First-principles data

| formula | space group | measured | theory | volume [Å³/atom] |
|---|---|---|---|---|
| CeCo12B6 | R-3m | - | r2SCAN | 9.8 |
| CuGaP2Cl4 | Ccce | volume = 24.62 Å³/atom (100 K, diffraction) | r2SCAN+rVV10 | 24.3 |
| Ba3NpP2N6 | P-3m1 | - | r2SCAN | 17.5 |
| Rb2YbTe2 | Ibam | - | r2SCAN+rVV10 | 44.6 |
| Ca3AuSi2 | P21/c | - | r2SCAN | 25.2 |
| SrC18 | P-62m | - | r2SCAN+rVV10 | 9.7 |
| Cs2LiNiI6 | P-3m1 | - | r2SCAN+U+rVV10 | 37.1 |
| La4Sb3S | P2/c | - | r2SCAN+rVV10 | 32.4 |
| Ba3ZrNb5O12 | P4/nmm | - | r2SCAN | 13.7 |
| C8H20Cl3NPd | Immm | - | r2SCAN+rVV10 | 10.2 |
| CaRh2GeSi | P4/nmm | - | r2SCAN | 17.1 |
| ZrNiAuIn | F-43m | - | r2SCAN | 17.5 |
| MgMnCu4Al2 | I41/amd | - | r2SCAN | 13.4 |
| Y3Ru2Ge4 | C2/m | - | r2SCAN | 19.8 |
| Ti4Pd3Zn2 | P-3m1 | - | r2SCAN | 15.5 |
| Ba2PtBi2 | C2/m | - | r2SCAN+rVV10 | 33.7 |